DFT results

When Ga$_{3}$SbAs$_{2}$ in P3m1 is calculated with PBEsol, the lattice constant a is 4.114 Å and the lattice constant c is 20.15 Å.
When SnSiC$_{2}$ in P$\bar{4}$m2 is calculated with r²SCAN, the density is 5.478 g/cm³, the mean distance to the nearest neighbour is 1.985 Å, the mean distance from Sn to its 4 nearest neighbours is 2.149 Å and the mean distance from Si to its 4 nearest neighbours is 1.930 Å.
We ran PBEsol on the MgCd$_{3}$S$_{2}$Se$_{2}$ (010) surface in Cm (t$_{film}$ = 6.3 Å) and found that its mean distance to the nearest neighbour is 2.478 Å, its distance between the film's outermost nuclei is 4.664 Å and its shortest distance between two atoms is 2.373 Å.
Measurements on NiTe2 (P-3m1) find a work function of 4.5 eV (single crystal, (0001) face, 300 K, low-energy cutoff in two-photon photoemission). When the (10-10) surface of 1T-NiTe2 in P-3m1 (10.0 Å film) is calculated with PBEsol, the work function is 4.79 eV.
We ran PBE+D3(BJ) on Zn$_\text{Al}$ (site 4 of 4) in ordered AlTe$_{0.25}$Se$_{0.25}$S$_{0.5}$ in P3m1 (with 25% zinc) and found that its lattice constant a is 3.780 Å, its lattice constant c is 15.54 Å, its mean distance from the doped site to its 4 nearest neighbours is 2.335 Å and its change in volume per atom is -1.216 %.
We ran rev-vdW-DF2 on a neutral missing sulfur atom (v$_\text{S}$) (site 4 of 4) in TiMo$_{3}$S$_{8}$ in P$\bar{6}$m2 (36-atom simulation cell, with respect to the elemental phases) and found that its formation energy is 3.28 eV.
We ran PBEsol on a nickel atom occupying a cobalt lattice site (Ni$_\text{Co}$) in Ir$_{3}$Co$_{3}$Al$_{2}$ in P$\bar{6}$m2 (dopant: Ni, 16.7%) and found that its lattice constant a is 5.339 Å, its lattice constant c is 4.105 Å, its mean distance from the doped site to its 12 nearest neighbours is 2.616 Å and its change in volume per atom is 0.185 %.
Experimentally, bulk Cs2SnCl6 (cubic vacancy-ordered double perovskite, Fm-3m) has an optical gap of 3.97 eV (powder, UV-visible reflectance/absorption). When the (111) surface plane of vacancy-ordered double perovskite cesium hexachlorostannate(IV) (t$_{film}$ = 18.6 Å) is calculated with LDA, the calculated smallest direct gap is 2.126 eV.
We ran PBE on HfZrSi$_{2}$O$_{8}$ in I$\bar{4}$m2 (remark: doubtful: it includes the strain energy of another functional's geometry) and found that its energy of mixing from HfSiO4 and ZrSiO4 in the I41/amd structure is 0.007 meV/atom.
When Au substituting for Pt (next to 2 Ag, 4 Al, 4 Cu and 2 Pt) in Pt5AgCu3Al3 in P2/m (10% Au) is calculated with PBEsol, the lattice constant a is 5.575 Å, the lattice constant b is 3.591 Å, the lattice constant c is 8.756 Å, the mean distance from the doped site to its 12 nearest neighbours is 2.733 Å and the change in volume per atom is 0.776 %.
Experiment gives TiSi2 (Fddd) a work function of 3.95 eV. We ran LDA on the C54-titanium disilicide (010) surface (t$_{film}$ = 8.2 Å) and found that its work function is 4.71 eV.
When iron palladium in R$\bar{3}$m is calculated with PET-OMat-S (machine-learned potential), the lowest optical phonon at the zone centre (negative if imaginary) is 109.3 cm⁻¹.
When a tin atom occupying a silicon lattice site (Sn$_\text{Si}$) in Nb$_{4}$FeSi in P4/mcc (site fraction 1/4) is calculated with r²SCAN+rVV10 (remark: doubtful: it includes the strain energy of another functional's geometry), the substitution energy is 1.98 eV.
When a 2D sheet of W$_{2}$S$_{3}$Se in Pm (1 monolayer) is calculated with PET-OMat-S+D3(BJ) (machine-learned potential), the cleavage energy is 0.51 J/m².
As measured, Au (P63/mmc) has a volume of 17.77 Å³/atom (diffraction). When hcp gold in P6$_{3}$/mmc is calculated with PBE, the volume is 18.2 Å³ per atom.
When a neutral P-on-In antisite (next to 1 P and 3 Sb) in In2PSb in P3m1 (36-atom cell) is calculated with vdW-DF-cx (remark: doubtful), the net spin moment of the cell is 0.245 μB and the largest spin moment on one atom is 0.055 μB.
We ran MS2 on the sodium tantalum oxide (100) surface in Cmcm (t$_{film}$ = 7.2 Å) and found that its ionization energy is 7.58 eV.
In the lab, bulk CdZnSe2 (alloy, F-43m) shows a band gap of 2.1 eV (experimental value quoted from Adachi's 2009 compilation). We ran HSE06@PBE on the (11-20) surface of CdZnSe2 in R3m (6.3 Å film) and found that its calculated band gap is 2.45 eV.
When BaPbSO$_{5}$ in Cm is calculated with r²SCAN, the volume is 16.7 Å³ per atom.
We ran r²SCAN+rVV10 on ZnTiSb$_{2}$ in R3m (remark: doubtful: it includes the strain energy of another functional's geometry) and found that its formation energy is -0.06 eV per atom.
We ran r²SCAN on the TaWMoP$_{3}$ (010) surface in Amm2 (t$_{film}$ = 8.1 Å) and found that its density of states within about 0.2 eV of the Fermi level is 0.692 states/eV per atom.
When the delta-titanium dihydride (111) surface (t$_{film}$ = 7.7 Å) is calculated with PBE, the density of states within about 0.2 eV of the Fermi level is 0.757 states/eV per atom.
When a neutral In interstitial in GaInN2 in P3m1 (36-atom cell, from the pure elements) is calculated with r²SCAN, the formation energy is 7.53 eV.
We ran PBEsol on a bismuth atom occupying a selenium lattice site (Bi$_\text{Se}$) in Cd$_{4}$Te$_{3}$Se in P$\bar{4}$3m (site fraction 1/4) and found that its substitution energy is 2.09 eV.
When undoped SiC (4H, P63mc) is measured, the band gap is 3.2 eV (indirect). When P substituting for Si (site 2 of 2) in 4H-SiC in P63mc (under +1.2% of biaxial strain in the (0001) plane, 1 in 16) is calculated with GFN1-xTB (tight binding), the calculated widest gap near the Fermi level is 2.267 eV and the calculated gap between filled and empty levels is 0.000 eV.
In experiments on bulk PbS (Fm-3m), the band gap is 0.4 eV (bulk). When the rock-salt lead sulphide (001) surface (t$_{film}$ = 18.0 Å) is calculated with HSE06, the calculated band gap is 1.67 eV.
When InGaP$_{2}$ in R$\bar{3}$m is calculated with r²SCAN, the density of states within about 0.2 eV of the Fermi level is 0.508 states/eV per atom and the mean Fermi velocity is 6.894 10⁵ m/s.
We ran HSE06 on the rutile-type calcium bromide (001) surface (t$_{film}$ = 4.4 Å) and found that its electron affinity is 2.31 eV.
When neutral germanium on the silicon site (Ge$_\text{Si}$) (site 4 of 5) in SiGe in Cm (30-atom supercell, Ge-rich conditions) is calculated with MACE-MPA-0 (machine-learned potential), the formation energy is 0.05 eV.
We ran PET-OMAD-S+D3(BJ) (machine-learned potential) on a 2D sheet of BiSbSeTe$_{2}$ in R3m (1 monolayer) and found that its cleavage energy is 0.70 J/m².
Experiment gives Mg0.5Zn0.5O (alloy) a band gap of 4.5 eV (film). We ran PBEsol on a lithium atom occupying a magnesium lattice site (Li$_\text{Mg}$) in MgZnO$_{2}$ in R$\bar{3}$m (site fraction 1/7) (remark: doubtful: the moment doesn't fit the electron count, so bands are partly filled on this k-mesh) and found that its calculated widest gap near the Fermi level is 2.722 eV and its calculated gap between filled and empty levels is 0.000 eV.
As measured, BN (cubic, F-43m) has an electron affinity of -0.3 eV. We ran TPSS on a 2D sheet of boron nitride in Fmm2 (5L) and found that its electron affinity is 1.37 eV.